Simulation summary

We ran HSE06 hybrid DFT on Eu1 Li1 P1 (P6$_{3}$/mmc) and found that its computed band-gap energy is 0.00 eV. We ran SevenNet-0 (machine-learned potential) on Cu4 Ir5 Ni1 (P3m1) and found that its softest optical mode frequency at q = 0 (negative if unstable) is 24.40 cm⁻¹. When As5 Ga1 (Cc) is calculated with HSE06+D3(BJ), the computed lowest direct band-gap energy E$_{dir}$ is 1.124 eV. We ran SCAN+rVV10 on Ag3 Ti2 (Cmcm) and found that its magnetic moment is 0.45 μ_B/atom. When Co1 Cu2 Ni2 (I4mm) is calculated with HSE06 hybrid DFT, the computed band-gap energy is 0.00 eV. We ran HSE12s on Hf5 Ta6 Ti3 (Pm) (on the lattice of Hf5Ti3Mo6) and found that its near-Fermi-level density of states (DOS, window half-width ≈ 0.4 eV) is 0.929 states/eV per atom. We ran RPA@PBEsol on FeRh2Ga (P4/mmm) (remark: doubtful: it includes the strain energy of another functional's geometry) and found that its E$_{form}$ is -0.48 eV/atom. When C$_{3}$HClS$_{3}$ (P2$_{1}$/c) is calculated with rVV10, the computed band-gap energy is 2.10 eV. We ran HSE06 hybrid DFT on Al3 Cu1 Mo2 (P4/mmm) (+1% biaxial strain in the (001) plane) and found that its cell volume per atom is 15.1 Å3/atom. We ran HSE06+BSE on C2H6N10O2 (P-1) (-1% biaxial strain in the (001) plane) and found that its ground-state direct-exciton binding energy is 1.685 eV, its lowest bright exciton energy is 3.434 eV and its real part of the complex refractive index at 589 nm with excitonic effects is 1.905. When B1 Cu1 S1 Se1 (Cc) (+1.6% biaxial strain in the (100) plane) is calculated with HSE06 hybrid DFT, the maximum distance from Se to its first-shell neighbors is 2.090 Å and the relative change in the (100) interplanar spacing is -0.927 %. When HfTiPd6 (P4/mmm) is calculated with DFT (PBEsol) (remark: doubtful: the average over energy may be far from the value at the Fermi level itself, and can even change the other way), the near-Fermi-level density of states (DOS, window half-width ≈ 0.4 eV) is 0.662 states/eV per atom. We ran HSE06+D3 on Ne (Fm-3m) (at 4 GPa) and found that its m$_{e}$* is 0.71 mₑ. In the lab, Ne (solid, Fm-3m) at ambient pressure shows an electron mass of 0.5 m_e (from Wannier series of CH3I impurity, impurity exciton spectra). We ran r2SCAN meta-GGA on In1 Ni2 U1 (Fm-3m) (+2.4% biaxial strain in the (001) plane) and found that its density ρ is 11.46 g/cm3, its mean NN distance is 2.808 Å, its minimum first-shell distance around Ni is 2.808 Å, its maximum distance from Ni to its first-shell neighbors is 2.808 Å and its relative change in the (001) interplanar spacing is -1.893 %. We ran SCAN+rVV10 on As1 Bi1 Mn1 O5 (P-1) and found that its largest atomic spin magnetic moment is 4.538 μ_B. When Ag3 K1 Rb2 Sb2 (R-3m) (+2% biaxial strain in the (10-10) plane) is calculated with HSE06 hybrid DFT, the computed lowest direct band-gap energy E$_{dir}$ is 1.942 eV. We ran DFT (PBEsol) on Ti7Cr (I4/mmm) and found that its softest optical mode frequency at q = 0 (negative if unstable) is -58.37 cm⁻¹. When Cr1 Hg5 Ni2 O8 (P4/mmm) is calculated with DFT-LDA (remark: doubtful: it includes the strain energy of another functional's geometry), the E$_{form}$ is -0.42 eV/atom. When Ge4 Mn1 Ni3 Y2 (P-4m2) is calculated with MS-PBEl, the magnetic moment is 0.32 μ_B/atom. When Br1 Ca2 I1 O4 Y2 (P4mm) is calculated with SevenNet-0 (machine-learned potential), the softest optical mode frequency at q = 0 (negative if unstable) is -37.27 cm⁻¹. When C1 Cu1 N1 O1 (R-3) is calculated with r2SCAN+D3(BJ), the density ρ is 3.557 g/cm3, the mean NN distance is 1.380 Å, the lattice parameter a is 13.67 Å, the c lattice constant is 5.482 Å and the avg. NN distance at the Cu site (2 neighbors) is 1.932 Å. When Bi5 Hg2 Pb1 (Cm) is calculated with WC, the near-Fermi-level density of states (DOS, window half-width ≈ 0.2 eV) is 0.483 states/eV per atom. When Np1 Pd2 Si2 (I4/mmm) (+2.4% biaxial strain in the (110) plane) is calculated with HSE06 hybrid DFT (remark: not the ground state), the near-Fermi-level density of states (DOS, window half-width ≈ 0.2 eV) is 0.441 states/eV per atom, the spin polarization around the Fermi energy is 3.92 %, the strain energy E$_{s}$ is 10.60 meV/atom and the mean in-plane stress σ$_{∥}$ (positive = tensile) is 3.822 GPa. We ran r2SCAN meta-GGA on Cl3 Cs1 V1 (P6$_{3}$/mmc) (remark: doubtful: the run may have ended in a false, metastable or unconverged electronic or spin state) and found that its cell volume per atom is 26.9 Å3/atom. When it is measured, the volume is 27.28 Å³/atom (diffraction).